| Crystal | Symmetry | Case | Theory | Volume [Å³ per atom] | experimental value |
|---|---|---|---|---|---|
| silica | No. 139 | -1% uniaxial strain along [100] | non-SCC DFTB (tight binding) | 16.6 | unstrained SiO2 (P3221): volume = 12.58 Å³/atom (298 K, diffraction) |
| ScGa<sub>2</sub>AlO<sub>6</sub> | No. 8 | - | DFT-PBEsol | 10.2 | - |
| BaGaAlTe<sub>4</sub> | No. 23 | - | MACE-MPA-0 (machine-learned potential) | 36.9 | - |
| Cs<sub>2</sub>BiAsO<sub>4</sub> | No. 5 | - | PET-OMat-S+D3(BJ) (machine-learned potential) | 23.3 | - |